Simulation summary

| crystal | symmetry | system | lab value | method | average volume per atom [Å3/atom] |
|---|---|---|---|---|---|
| ordered Cs1.5Rb0.5S | P-4m2, No. 115 | pressurized to 0.5 GPa | - | MACE-MPA-0 (machine-learned potential) | 43.6 |
| Na3H2F | I4/mmm | - | - | vdW-DF | 14.1 |
| BaZnO2 (barium zincate) | Cmcm, No. 63 | (001) plane strained biaxially by -1.5% | unstrained BaZnO2 (P3121): volume = 17.00 Å³/atom (diffraction) | DFT (r2SCAN) | 15.2 |
| Al2 Cu2 Pt1 | Cm, No. 8 | - | - | DFT-PBEsol | 13.2 |
| C2 Ti2 W1 | R3m, No. 160 | - | - | OFR2 | 11.5 |
| Cu2 Sn1 Te3 | Imm2, No. 44 | - | - | optPBE-vdW | 30.1 |
| Bi4 Hg2 Si1 Sn1 | I-4, No. 82 | - | - | MACE-MPA-0 (machine-learned potential) | 38.1 |
| Bi1 Na2 O4 Y1 | P2/m, No. 10 | - | - | HSE12 | 14.4 |